r2SCAN+rVV10 predicts that AcSi2 (P6/mmm) has a weighted surface energy of the Wulff shape of 0.85 J/m2, a fractional area of the dominant set of symmetry-equivalent faces on the Wulff polyhedron of 44 %, a flatness of the equilibrium crystal shape of 1, an elongation of the Wulff shape of 1.2, a particle sphericity from the Wulff construction of 0.95 and an energy of formation for a particle 5 nanometres in size of -0.440 eV per atom.
DFT (r2SCAN) gives a neutral selenium vacancy defect in Mo6ThSe8 (R-3) (Se-rich) a formation energy E_f of 3.13 eV.
DFT (r2SCAN) predicts that Pt2NiO6 (Pnnm) (spin-unpolarized) has a ρ of 10.01 g/cm³, an E_coh of 4.36 eV per atom and a DOS at the Fermi level of 0.234 per eV per atom.
r2SCAN+rVV10 predicts that Zn3CdS4 (R3m) has an enthalpy of formation of -0.91 eV per atom.
r2SCAN, with faces that a learned potential relaxed and DFT didn't gives ZnBaO2 (P3_121) an energy of formation of a 5 nm nanocrystal based on surface slabs optimised with an ML potential instead of DFT of -2.127 eV per atom.
DFT (r2SCAN) predicts that the (012) surface of Tm2Te3 (Fddd) has a γ_surf of 0.50 J/m2.
DFT (r2SCAN) gives Ge2TeSe (0001) (P6_3mc) a γ_surf of 0.05 J/m2.
hybrid DFT (HSE06) predicts that WBa2O5 (Pnma) has a calculated band gap Eg of 4.28 eV. Experimentally, WBa2O5 (Pnma) has a band gap of 3.9 eV (powder, UV-vis diffuse reflectance).